DFT results

We ran Tersoff (force field) on ZnO (space group F-43m) (+2% biaxial strain in the (111) plane) and found that its volume is 12.0 Å³ per atom. Experiment gives unstrained ZnO (P63mc) a volume of 11.80 Å³/atom (diffraction).
When zinc-blende ZnS (space group F-43m) (+2% biaxial strain in the (001) plane) is calculated with Stillinger-Weber (force field), the energy relative to the unstrained cell is 4.011 meV/atom and the mean in-plane stress, positive in tension is 1.650 GPa.
When B2 ScAg (+2% uniaxial strain along [001]) is calculated with DFT-PBEsol, the resistivity at 300 K is 22.3 μΩ cm.
When RuIrGeV (space group P4mm) is calculated with DFT (r2SCAN), the density of states within about 0.2 eV of the Fermi level is 0.767 states/eV per atom, the mean Fermi velocity is 3.956 10⁵ m/s, the Drude plasma energy (mean over directions) is 5.886 eV, the Drude plasma energy (in the basal plane) is 5.892 eV, the Drude plasma energy (along c) is 5.872 eV and the resistivity times mean free path, ρλ (mean over directions) is 7.734 10⁻¹⁶ Ω m².
We ran DFT-PBEsol on CoCuAl2 intermetallic (space group Fm-3m) and found that its volume is 12.0 Å³ per atom.
When magnesium tin germanide (Mg4SnGe) (space group P4/mmm) is calculated with DFT (LDA), the energy of mixing from Mg2Ge and Mg2Sn in the Fm-3m structure is 14.30 meV/atom.
When silver sulfide (Ag2S) (space group Pn-3m) is calculated with DFT-PBEsol, the theoretical smallest direct gap is 1.658 eV. In experiments on Ag2S (P21/c), the band gap is 1.1 eV.
We ran DFT-PBEsol on LuNi2B2C (space group I4/mmm) and found that its density is 8.782 g/cm³, its mean distance to the nearest neighbour is 1.834 Å, its lattice constant a is 3.431 Å, its lattice constant c is 10.47 Å and its mean distance from the Lu site to its 4 nearest neighbours is 2.426 Å. Experiment gives it a = 3.472 Å (298 K).
When ScCu2Si2 (space group I4/mmm) is calculated with DFT (r2SCAN) (remark: doubtful: it includes the strain energy of another functional's geometry), the formation energy is -0.53 eV per atom.
When aluminum hydride (AlH3) (space group R-3c) (+2% biaxial strain in the (10-10) plane) is calculated with DFT-PBEsol, the shear modulus (Hill average) is 46.52 GPa, the Young's modulus (Hill average) is 95.56 GPa, the energy relative to the unstrained cell is 1.334 meV/atom, the mean in-plane stress, positive in tension is 2.362 GPa and the Poisson's ratio (Hill average) is 0.027.
When hexagonal LiO (space group P63/mmc) is calculated with DFT-PBEsol, the lowest optical phonon at the zone centre (negative if imaginary) is 130.0 cm⁻¹, the mean lattice thermal conductivity at 300 K is 5.796 W/(m K), the lattice thermal conductivity across the c axis at 300 K is 6.251 W/(m K), the lattice thermal conductivity along the c axis at 300 K is 4.885 W/(m K) and the mean lattice thermal conductivity at 300 K with a single isotope of each element is 5.845 W/(m K).
When LiBaAs (space group P-6m2) (at 1.5 GPa) is calculated with HSE06@PBE, the theoretical smallest direct gap is 1.215 eV.
We ran hybrid DFT (HSE06) on TlBiTe2 (space group R-3m) and found that its theoretical band gap is 0.29 eV.
We ran DFT-PBE on titanium niobium carbide (TiNbC) (space group R3m) and found that its density of states within about 0.2 eV of the Fermi level is 0.752 states/eV per atom and its mean Fermi velocity is 3.250 10⁵ m/s.
When Ir2RhPt intermetallic (space group I4/mmm) is calculated with DFT-PBEsol (remark: without LO-TO splitting), the highest zone-center phonon frequency is 209 cm⁻¹.
We ran PET-MAD-S 1.6 (machine-learned potential) on AuPd2In intermetallic (space group P-3m1) and found that its bulk modulus is 122 GPa.